Calculated properties

With GGA-PBEsol, we obtain for MgCdGeSiO6 (R3) ((0001)-plane biaxial strain: +3%) a conduction-band effective mass of 0.27 m₀.
With GGA-PBEsol, we obtain for Al3GaTe4 (I422) a mean atomic volume of 26.2 A^3/atom.
With r²SCAN, we obtain for Li2TaNbO6 (R-3) a conduction-band effective mass of 0.64 m₀.
With GGA-PBE, we obtain for InGaAs2 (Cm) (uniaxial strain ε = +1.2% along [100]) a calculated bandgap of 0.00 eV. Experimentally, unstrained Ga0.5In0.5As (alloy, F-43m) has a band gap of 0.81 eV.
With GGA-PBE, we obtain for CoRhAl2 (P4/mmm) a mean atomic volume of 12.7 A^3/atom.
Calculations on Ru4GeSi (P-6m2) (at 6 GPa) with GGA-PBEsol yield an a of 4.172 Å, a unit-cell parameter c of 5.207 Å, a volumetric mass density of 10.68 g cm⁻³, an average nearest-neighbor distance of 2.461 Å, a shortest bond length from Ge to its first coordination sphere of 2.409 Å and a maximum distance from Ge to its first-shell neighbors of 2.747 Å.
Calculations on In2PSb (P-4m2) with B3LYP yield a calculated smallest direct gap of 0.732 eV.
Calculations on Sn4S3Se (Cmmm) with PET-OMat-S (machine-learned potential) yield a formation energy per atom of -0.42 eV per atom.
With GGA-PBEsol, we obtain for CrTi2ZrN4 (P2/m) an a of 5.178 Å, a cell parameter along the b axis of 3.043 Å, a unit-cell parameter c of 5.254 Å, a volumetric mass density of 6.281 g cm⁻³, an average nearest-neighbor distance of 2.106 Å and a β angle of the conventional unit cell of 109.6 degrees.
With GGA-PBEsol, we obtain for clinopyroxene CaMgSi2O6 ((001)-plane biaxial strain: -1%) a mean atomic volume of 10.8 A^3/atom. When unstrained CaMgSi2O6 (C2/c) is measured, the volume is 10.98 Å³/atom (diffraction).
With GGA-PBE, we obtain for TiMoN2 (P3m1) a formation energy per atom of -0.80 eV per atom.
Calculations on Zn2SSe (P-4m2) ((001)-plane biaxial strain: +1%) with GGA-PBE yield a static dielectric constant κ of 10.2.
With PBE+D3(BJ), we obtain for Li2Ga2SSe3 (P3m1) a mean atomic volume of 19.1 A^3/atom.
With GGA-PBEsol, we obtain for InGaN2 (Pmc21) a calculated smallest direct gap of 0.483 eV. As measured, In0.5Ga0.5N (alloy, wurtzite, P63mc) has a band gap of 1.75 eV (film, 295 K, optical absorption).
With HSE06@PBE, we obtain for Ba2OTe (P3m1) (at 1.5 GPa) a calculated bandgap of 1.82 eV. In experiments on Ba2OTe (P4/nmm) at ambient pressure, the optical gap is 3.0 eV (approximate value).
With GGA-PBEsol, we obtain for CsCu4Se3 (P4/mmm) a near-Fermi-level density of states (DOS, window half-width ≈ 0.2 eV) of 0.415 states/eV per atom.